DFT-HSE06 predicts that Sr₂InGe (#11) has a theoretical band gap of 0.00 eV. r2SCAN, against HSE06's band edges predicts that an Al substitutional on Si (Al(Si)) in X2 phase Y₂SiO₅ has a defect's acceptor level, above the valence-band top of 1.44 eV, a defect's deepest level, from the nearer band edge of 1.44 eV, a peak of the defect's emission of 3.83 eV and a defect's classical barrier to capture of 2.97 eV. DFT-r2SCAN predicts that a (110)-oriented Ag₇Cd surface (#225) has a surface energy of 1.04 J/m2. DFT-HSE06 predicts that MgO2 (Pa-3) has a theoretical band gap of 6.35 eV. As measured, MgO2 (Pa-3) has an optical gap of 4.41 eV (nanostructure, UV-Vis absorption). DFT-r2SCAN gives α-YSF (#129) a density of 4.78 g/cm³, an energy above competing phases of -17 meV/atom and a cohesive energy of 6.00 eV/atom. In experiments on it, the density is 4.79 g/cm³ (tetragonal PbFCl type, X-ray density). G₀W₀@r2SCAN, before the exciton gives MgTiN₂ (#166) a theoretical band gap by G0W0, before the exciton of 1.37 eV. the study of adsorption in BEEF-vdW (on RPBE's structures) predicts that the (131) surface of C54 TiSi2 (Fddd) (slab: large) has a spread of the adsorption energy of O over BEEF-vdW's ensemble of 0.26 eV. DFT-r2SCAN predicts that Sr₄Ge₃O₁₀ (#139) has a net moment of 0.00 μB/atom.